Within PBE, the Zn-Pb compound Zn3Pb (space group Pm-3m) is found to have a theoretical bandgap of 0.00 eV. Experimentally, bulk YBi (Fm-3m) has a band gap of 0 eV (metallic, no gap). A (001)-oriented surface of rock-salt yttrium bismuthide (space group Fm-3m) (slab thickness = 9.4 Å) was studied in PBEsol, where its theoretical bandgap equals 0.00 eV. A 2D sheet of PtMnSe2S2 was studied in HSEsol, where its theoretical bandgap equals 0.60 eV. Within r2SCAN+SOC, the (110) surface of W6Mo (space group C2/m) (8.7 Å film) is found to have a theoretical bandgap of 0.00 eV. A (010)-oriented surface of ordered Cd0.5Zn0.5O (space group Pmc21) (slab thickness = 18.0 Å) was studied in revPBE, where its theoretical bandgap equals 0.38 eV. Within PBEsol, the (010) surface of Nb2WVO8 (space group Cmm2) (3.4 Å film) (remark: not the ground state) is found to have a theoretical bandgap of 0.00 eV. Within LDA, a (110)-oriented slab of PbS (lead sulfide) (ca. 8 Å thick, outermost lead exchanged for tin) is found to have a theoretical bandgap of 1.08 eV. Nb2Zr2TiHfN6 (space group Amm2) was studied in revPBE, where its theoretical bandgap equals 0.00 eV. A 2D sheet of B4N3P (space group R-3m) (5-layer stack) was studied in r2SCAN+D3(BJ), where its theoretical bandgap equals 3.02 eV. The (001) surface of InBi (space group P4/nmm) (9.7 Å film) was studied in PBE, where its theoretical bandgap equals 0.00 eV. Experimentally, bulk Cu (Fm-3m) has a band gap of 0 eV (a metal, no gap). Within WC, a (110)-oriented surface of face-centered cubic copper (slab thickness = 8.7 Å) is found to have a theoretical bandgap of 0.00 eV. Within r2SCAN+D3(BJ)-ATM, a (11-20)-oriented surface of Zn2Hg3Se2Te3 (space group R3m) (slab thickness = 8.9 Å) is found to have a theoretical bandgap of 1.17 eV. Within HSE06+D3(BJ), cubic perovskite cesium tin iodide is found to have a theoretical bandgap of 0.69 eV. A (001)-oriented surface of tantalum titanium carbide Ta2TiC3 (space group Immm) (slab thickness = 9.3 Å) was studied in PBEsol, where its theoretical bandgap equals 0.00 eV. In the lab, Ga0.8Al0.2As (alloy, F-43m) shows a band gap of 1.76 eV (film, low temperature, -400 mV bias, photocurrent onset). Within HSE06@PBE, a (100)-oriented surface of ordered Ga0.8Al0.2As (space group Imm2) (slab thickness = 4.0 Å) is found to have a theoretical bandgap of 2.35 eV. Measurements on Bi2Se3 (R-3m) find a band gap of 0.2 eV (trigonal layered, optical measurement). Within PBE+D4, rhombohedral bismuth selenide (space group R-3m) (remark: doubtful: the gap is so narrow that the bands may be crossed or inverted) is found to have a theoretical bandgap of 0.14 eV.